First-principles data

Task: estimate the HSE06@PBE result for trigonal W2Mo2SeTe7 (P3m1).
Answer: calculated electronic band gap 0.92 eV

Q: What does PET-OMat-S (machine-learned potential) give for CdNiTe2 (Cm)?
A: The ΔE_f is -0.15 eV atom⁻¹.

Task: estimate the optB88-vdW result for Ti2Pt3Se10 (P-3m1) (+2.4% biaxial strain in the (0001) plane, other dimensions held) (remark: doubtful).
Answer: mean density of states in a window of roughly ±0.4 eV centred on E_F 0.312 states/eV per atom

Task: estimate the BLYP result for hexagonal Ni2Ge (P63/mmc) (-1% biaxial strain in the (0001) plane).
Answer: mean density of states in a window of roughly ±0.2 eV centred on E_F 0.667 states/eV per atom, energy relative to the unstrained structure 2.405 meV per atom and direction-averaged in-plane stress σ_ip (positive for tension) -2.893 GPa

In the lab, unstrained AlN (zincblende, F-43m) shows a band gap of 5.34 eV.
Task: estimate the GGA-PBE result for cubic AlN (F-43m) (+1.6% biaxial strain in the (001) plane, other dimensions held).
Answer: calculated electronic band gap 3.20 eV

Q: What does GGA-PBEsol give for cubic ZrPtSi (F-43m)?
A: The static ε_r is 20.1.

Task: estimate the GGA-PBE result for CoAl (P63/mmc) (on the lattice of CoCu).
Answer: average nearest-neighbour interatomic distance 2.493 Å and average nearest-neighbor distance at the 12-coordinate Al site 2.531 Å

Task: estimate the r2SCAN meta-GGA result for hexagonal InAlSn4N2 (P-6m2).
Answer: mean atomic volume 20.4 Å³/atom

Task: estimate the MACE-MPA-0 (machine-learned potential) result for HfZrTaO6 (P-3m1) (P-3m1 order with 33% unlike pairs).
Answer: ΔE_f -3.24 eV atom⁻¹

Task: estimate the GGA-PBE result for tetragonal NiAgCo2 (P4mm).
Answer: c-axis unscreened plasma energy 5.299 eV, ρ_0λ averaged over transport directions 7.108 10⁻¹⁶ Ω m², bulk resistivity × MFP, basal plane 5.963 10⁻¹⁶ Ω m² and (ρλ)_c 11.54 10⁻¹⁶ Ω m²

Q: What does r2SCAN meta-GGA give for tetragonal Ba2InTaO6 (P4/mmm)?
A: The ΔE_f is -2.91 eV atom⁻¹.

Experiment gives LaAlO3 (perovskite, R-3c) at ambient pressure a band gap of 5.6 eV.
Q: What does HSE06@PBE give for cubic LaAlO3 (at 9 GPa)?
A: The calculated direct gap E_g,dir is 5.389 eV.

Experimentally, WO3 (P21/c) has a band gap of 2.75 eV (crystalline).
Task: estimate the HSE06@PBE result for WO3 (P-421m).
Answer: calculated electronic band gap 2.79 eV

Task: estimate the GGA-PBEsol result for orthorhombic InAlAsSb (Pmm2).
Answer: mean atomic volume 28.5 Å³/atom

As measured, NaBr (Fm-3m) has a highest zone-centre phonon of 135 cm⁻¹ (film, far-infrared transmission).
Q: What does GGA-PBEsol give for B1 NaBr (-3.6% biaxial strain in the (001) plane, other dimensions held) (remark: without LO-TO splitting)?
A: The maximum zone-center phonon frequency (no LO-TO splitting) is 179 cm-1.

Q: What does PET-OMat-S (machine-learned potential) give for orthorhombic Al4PAs3 (Amm2)?
A: The isotropic shear modulus μ (Hill approximation) is 40.86 GPa and the E_VRH is 102.8 GPa.

Task: estimate the GGA-PBEsol result for alpha-NaAlO2.
Answer: lowest q = 0 optical phonon frequency ν_opt (minus sign if imaginary) 197.7 cm-1

Task: estimate the GGA-PBEsol result for hexagonal Sc2TlP3 (P-6m2).
Answer: mean atomic volume 19.9 Å³/atom

Task: estimate the DFT-LDA result for monoclinic CdHg2Zn5Se8 (Pm) (on the lattice of CdHg2Zn5S8).
Answer: conduction-band effective mass 0.09 m₀

Q: What does r2SCAN meta-GGA give for tetragonal InGaTe2 (I4/mcm) (+1.2% biaxial strain in the (001) plane) (remark: without LO-TO splitting)?
A: The maximum zone-center phonon frequency (no LO-TO splitting) is 225 cm-1.

Q: What does MACE-MPA-0 (machine-learned potential) give for monoclinic CdMg5Te6 (C2)?
A: The mean atomic volume is 27.7 Å³/atom.

Task: estimate the optB88-vdW result for monoclinic TiPtSi2 (Pm).
Answer: mean density of states in a window of roughly ±0.4 eV centred on E_F 0.597 states/eV per atom

Task: estimate the GGA-PBE result for tetragonal Mg2SnSiN4 (I-4) (+1.6% uniaxial strain along [001]).
Answer: mean atomic volume 12.5 Å³/atom

Q: What does CHGNet 0.3.0 (machine-learned potential) give for monoclinic SnGeSiO6 (P2) (remark: without LO-TO splitting)?
A: The maximum zone-center phonon frequency (no LO-TO splitting) is 1000 cm-1.

Q: What does DFT-LDA give for rhombohedral HfSiC2 (R3m) (remark: doubtful: the cell is unstable against strain in DFT)?
A: The second-order elastic constant C11 is 305.7 GPa, the second-order elastic constant C12 is 103.7 GPa, the second-order elastic constant C13 is 106.3 GPa, the second-order elastic constant C33 is 390.7 GPa and the second-order elastic constant C44 is -13.03 GPa.

Q: What does GGA-PBE give for orthorhombic FePtPdNi (Pmmm) (-3.6% biaxial strain in the (001) plane)?
A: The mean density of states in a window of roughly ±0.2 eV centred on E_F is 0.852 states/eV per atom, the average band velocity magnitude at E_F is 3.025 10⁵ m/s, the spin polarization near E_F is -60.59 %, the maximum local spin moment is 3.126 μB and the direction-averaged in-plane stress σ_ip (positive for tension) is -11.58 GPa.

Q: What does GLLB-SC give for monoclinic Zn8S2Se3Te3 (Pm) (-3% biaxial strain in the (001) plane)?
A: The conduction-band effective mass is 0.13 m₀.

Measurements on unstrained PtS2 (P-3m1) find a band gap of 0.95 eV (layer-type structure).
Task: estimate the HSE06@PBE result for 1T-PtS2 (-3.6% biaxial strain in the (0001) plane).
Answer: calculated electronic band gap 1.43 eV

Measurements on BeCo (Pm-3m) find a density of 6.307 g/cm³ (X-ray density) and a = 2.606 Å (CsCl type).
Task: estimate the GGA-PBEsol result for BeCo (Pm-3m).
Answer: density 6.691 g cm⁻³, average nearest-neighbour interatomic distance 2.221 Å, length of lattice vector a 2.564 Å and average nearest-neighbor distance at the 8-coordinate Be site 2.221 Å

Task: estimate the GGA-PBE result for Hf2Ni2Sn (P4/mbm).
Answer: calculated electronic band gap 0.00 eV

Q: What does GGA-PBE give for monoclinic CoPt3GeSi3 (Pm) (+0.75% uniaxial strain along [100])?
A: The length of lattice vector a is 5.545 Å, the lattice parameter b is 3.552 Å, the unit-cell parameter c is 6.002 Å, the density is 11.25 g cm⁻³, the average nearest-neighbour interatomic distance is 2.403 Å and the smallest first-neighbour distance of germanium is 2.442 Å.

Task: estimate the GW (G0W0 from PBE) result for trigonal Ga3InP4 (P3m1).
Answer: calculated direct gap E_g,dir 1.663 eV